With DFT-PBEsol, we obtain for the titanium bismuth iron oxide TiBiFe2O6 (space group R3) (+0.8% uniaxial strain along [1-100]) (remark: not the ground state) a volume of 11.5 Å^3/atom.

With GFN1-xTB (tight binding), we obtain for the gallium aluminum arsenide Ga5AlAs6 (space group R3) (+1.2% biaxial strain in the (0001) plane) a volume of 24.1 Å^3/atom.

With DFT-PBEsol, we obtain for TiO2 (space group P42/mnm) (on the lattice of GeO2) a lowest zone-center optical phonon frequency (negative if imaginary) of -72.50 cm⁻¹, a mean electronic dielectric constant ε_∞ of 7.860 and a long-wavelength index of refraction (isotropic average) of 2.804. Experiment gives unstrained TiO2 (rutile, P42/mnm) an electronic permittivity of 7.37 (weighted mean over directions) and a refractive index of 2.6 (single crystal, at 1000 nm).

With DFT (LDA), we obtain for ordered In0.5Ga0.5N (space group P3m1) a volume of 13.1 Å^3/atom.

With DFT-PBEsol, we obtain for Sb2GaPAs2 (space group Imm2) a heat of formation of 0.16 eV/atom.

With HSE06@PBE, we obtain for chalcopyrite MgSiN2 (space group I-42d) (+1% uniaxial strain along [110]) a theoretical E_g of 4.81 eV. Measurements on unstrained MgSiN2 (wurtzite-type superstructure, orthorhombic, Pna21) find a band gap of 5.6 eV (powder, X-ray absorption and emission spectroscopy).

With DFT-PBE, we obtain for intermetallic ZrCd2 (space group I4/mmm) (-1.5% biaxial strain in the (001) plane) (remark: doubtful) an energy relative to the unstrained structure of 2.819 meV atom⁻¹.

Calculations on ordered W0.75Mo0.25O3 (space group P4) (-0.75% biaxial strain in the (001) plane) with MACE-MPA-0 (machine-learned potential) (remark: without LO-TO splitting) yield an ω_max(Γ) of 1026 cm⁻¹.

Calculations on zincblende CdSe (space group F-43m) with rSCAN (remark: without LO-TO splitting) yield an ω_max(Γ) of 163 cm⁻¹. When CdSe (F-43m) is measured, the zone-centre TO phonon is 169 cm⁻¹ (zincblende, 300 K).

With GFN1-xTB (tight binding), we obtain for the indium gallium aluminum arsenide InGa2Al2As5 (space group I-4m2) (+1% biaxial strain in the (001) plane) a volume of 23.5 Å^3/atom.

With DFT-PBE, we obtain for ordered Hf0.5Zr0.5O2 (space group Cmmm) a unit cell dimension a of 6.896 angstrom, a unit-cell edge length b of 6.911 angstrom, a c-axis lattice parameter of 3.245 angstrom, a density ρ of 7.166 g/cc, a mean nearest-neighbour (NN) spacing of 2.100 angstrom and a minimum first-shell distance around Hf of 2.096 angstrom.

With DFT-PBEsol, we obtain for a nanosheet of vanadium tin sulfide VSnS4 (on the lattice of VSnSe4) (remark: doubtful) a net spin moment of 0.13 μB per atom.

Calculations on the vanadium oxide V2O5 (space group Cmmm) with AM05 yield a theoretical E_g of 0.00 eV. Measurements on V2O5 (orthorhombic layered (Pmmn)) find an optical gap of 2.3 eV (single crystal, 300 K, transmission EELS).

With PET-OMat-S (machine-learned potential), we obtain for the thorium chromium silicide ThCr2Si2 (space group I4/mmm) (+3% biaxial strain in the (001) plane, other dimensions held) an energy relative to the unstrained structure of 21.70 meV atom⁻¹ and a mean in-plane stress (negative in compression) of 6.374 GPa.

Calculations on ZrSnSe4 (space group Cmmm) (at 1.5 GPa) with DFT-PBEsol yield a volume of 26.0 Å^3/atom.

Calculations on double perovskite LiSr2ReO6 (space group Fm-3m) (+3% uniaxial strain along [111], other dimensions held) with PBE0 yield a theoretical lowest direct band-gap energy E_dir of 3.902 eV.